Task: estimate the PBEsol result for fluorite-type mercury difluoride (at 6 GPa).
Answer: hole eff. mass (directional harmonic avg.) 2.194 m0

Q: What does r²SCAN give for antifluorite Rb2Se [Fm-3m] (at 1 GPa) (remark: doubtful)?
A: The hole eff. mass (directional harmonic avg.) is 2.467 m0.

Q: What does r²SCAN+rVV10 give for rock salt calcium monosulfide [Fm-3m] (-1% uniaxial strain along [001])?
A: The hole eff. mass (directional harmonic avg.) is 0.512 m0, the strain energy Es is 0.947 meV/atom and the σ (uniaxial, tension positive) is -1.460 GPa.

Task: estimate the PBEsol result for B1 strontium monosulfide (+1.2% biaxial strain in the (001) plane).
Answer: hole eff. mass (directional harmonic avg.) 0.509 m0, GH 33.21 GPa, Young's modulus (Voigt–Reuss–Hill average) 81.18 GPa, strain energy Es 3.015 meV/atom and direction-averaged in-plane stress σip (positive for tension) 1.504 GPa

Q: What does LDA give for zinc-blende BP [F-43m]?
A: The hole eff. mass (directional harmonic avg.) is 0.284 m0.

Q: What does GLLB-SC give for antifluorite dilithium sulfide (+1.2% biaxial strain in the (111) plane)?
A: The hole eff. mass (directional harmonic avg.) is 0.850 m0.

Task: estimate the LDA result for BaMg2SbAs [C2/m].
Answer: hole eff. mass (directional harmonic avg.) 0.248 m0 and ΔH_mix relative to BaMg2Sb2 (P-3m1) and BaMg2As2 (P-3m1) 13.83 meV/atom

Task: estimate the PBE result for wurtzite ZnO [P63mc] (-0.75% biaxial strain in the (0001) plane).
Answer: hole eff. mass (directional harmonic avg.) 0.438 m0
As measured, unstrained ZnO (wurtzite, P63mc) has a hole mass of 0.59 m_e.

Q: What does r²SCAN give for YScN2 [P3m1]?
A: The hole eff. mass (directional harmonic avg.) is 0.461 m0.

Task: estimate the LDA (VWN) result for red copper oxide [Pn-3m] (-1% biaxial strain in the (001) plane).
Answer: hole eff. mass (directional harmonic avg.) 0.359 m0
In experiments on unstrained Cu2O (cuprite, Pn-3m), the hole mass is 0.58 m_e.

Q: What does LDA give for CaAlSiH [P3m1] (-2% biaxial strain in the (0001) plane) (remark: doubtful: the gap is so narrow that the bands may be inverted)?
A: The hole eff. mass (directional harmonic avg.) is 0.269 m0.

Task: estimate the LDA result for half-Heusler LuNiSb (remark: doubtful: the gap is so narrow that the bands may be inverted).
Answer: hole eff. mass (directional harmonic avg.) 0.252 m0
In the lab, it shows a hole mass of 1.2 m_e (300 K, density-of-states mass).